r²SCAN predicts that Ti₂Ge (space group R3̄m) (remark: doubtful: it includes the strain energy of another functional's geometry) has a formation energy of -0.15 eV atom⁻¹.
SevenNet-0 (machine-learned potential) gives CsRbPb₂Br₆ (space group P4/mmm) a formation energy of -1.39 eV atom⁻¹.
GGA-PBE gives InGa2Sb3 (space group C2221) (remark: doubtful: it includes the strain energy of another functional's geometry) a formation energy of -0.14 eV atom⁻¹.
GGA-PBEsol predicts that Zn₆Te₅S (space group P31m) has a formation energy of -0.45 eV atom⁻¹.
LDA predicts that W₄CoP (space group P4/mcc) (remark: doubtful: it includes the strain energy of another functional's geometry) has a formation energy of -0.17 eV atom⁻¹.
vdW-DF-C09 predicts that Rb₂InScF₆ (space group Fm3̄m) (remark: doubtful: it includes the strain energy of another functional's geometry) has a formation energy of -3.36 eV atom⁻¹.
SevenNet-l3i5 (machine-learned potential) gives BaGa₂Al₂ (space group C2/m) a formation energy of -0.38 eV atom⁻¹.
LDA predicts that Al₂PAs (space group Pmn2₁) has a formation energy of -0.53 eV atom⁻¹.
SCAN predicts that orthorhombic SbNi₃ (remark: doubtful: it includes the strain energy of another functional's geometry) has a formation energy of -0.12 eV atom⁻¹. In experiments on it, the formation enthalpy is -75.3 kJ/mol, or -0.195 eV/atom (δ).
GGA-PBE gives RuCoSi4 (space group P4/mmm) a formation energy of -0.35 eV atom⁻¹.
LDA predicts that RhIrNiAl (space group R3m) (remark: doubtful: it includes the strain energy of another functional's geometry) has a formation energy of -0.17 eV atom⁻¹.
MACE-MPA-0 (machine-learned potential) predicts that Sn₂SeTe (space group P4/mmm) has a formation energy of -0.35 eV atom⁻¹.
MACE-MPA-0 (machine-learned potential) gives TaWMo₃Cu (space group R3m) a formation energy of 0.21 eV atom⁻¹.
MACE-MPA-0 (machine-learned potential) predicts that a sheet of Sb4S3Se3 has a formation energy of -0.23 eV atom⁻¹.
MACE-MPA-0 (machine-learned potential) gives ScB₃N₄ (space group Pmm2) (remark: doubtful: it includes the strain energy of another functional's geometry) a formation energy of -0.58 eV atom⁻¹.
PET-MAD-S 1.6 (machine-learned potential) gives SnGe₂S₃ (space group Immm) a formation energy of -0.24 eV atom⁻¹.
r²SCAN gives β-tin(II) fluoride (space group P2₁2₁2₁) (remark: doubtful: it includes the strain energy of another functional's geometry) a formation energy of -2.40 eV atom⁻¹. Experimentally, SnF2 (monoclinic, C2/c) has a formation enthalpy of -649 kJ/mol.
GGA-PBEsol predicts that Hf₈C₃N₃ (space group C2/m) (C2/m configuration, 67% heteroatomic pairs) has a formation energy of -1.30 eV atom⁻¹.
TPSS predicts that tantalum(V) oxide (space group I4/mmm) (remark: doubtful: it includes the strain energy of another functional's geometry) has a formation energy of -2.69 eV atom⁻¹. When Ta2O5 (β, orthorhombic) is measured, the formation enthalpy is -2047.3 kJ/mol.
SevenNet-l3i5 (machine-learned potential) predicts that GaAl₃S₆ (space group R3̄) has a formation energy of -0.90 eV atom⁻¹.
PET-OMAD-S (machine-learned potential) predicts that Pt₃Se₄Te₂ (space group P3m1) (remark: doubtful: it includes the strain energy of another functional's geometry) has a formation energy of -0.35 eV atom⁻¹.
r²SCAN gives Hg₂Ge (space group Fm3̄m) a formation energy of 0.27 eV atom⁻¹.
PET-OMAD-S (machine-learned potential) predicts that barium silicide (space group P6/mmm) has a formation energy of -0.39 eV atom⁻¹. Measurements on BaSi2 (Pnma) find a formation enthalpy of -36.6 kcal/mol (298 K).
LDA predicts that Bi₂SbS₃ (space group P3̄m1) has a formation energy of -0.21 eV atom⁻¹.
PET-OMat-S (machine-learned potential) predicts that TiWN2 (space group R-3m) has a formation energy of -0.85 eV atom⁻¹.
rSCAN predicts that Ti₃MoS₂Se₆ (space group P3m1) (remark: doubtful: it includes the strain energy of another functional's geometry) has a formation energy of -1.09 eV atom⁻¹.
GGA-PBEsol gives In4Sb3P (space group P-43m) a formation energy of -0.08 eV atom⁻¹.
PET-OMat-S (machine-learned potential) gives NiSi (space group F-43m) a formation energy of 0.24 eV atom⁻¹. As measured, NiSi (Pnma) has a formation enthalpy of -86.3 kJ/mol.
LAK gives NbZrP (space group Pnma) (remark: doubtful: it includes the strain energy of another functional's geometry) a formation energy of -0.87 eV atom⁻¹.
GGA-PBEsol predicts that LiMgIn₂ (space group F4̄3m) has a formation energy of -0.12 eV atom⁻¹.
rev-vdW-DF2 predicts that SnMoS₃Se (space group P3m1) has a formation energy of -0.48 eV atom⁻¹.
GGA-PBE predicts that TaMoN₂ (space group P3̄m1) (remark: doubtful: it includes the strain energy of another functional's geometry) has a formation energy of -0.65 eV atom⁻¹.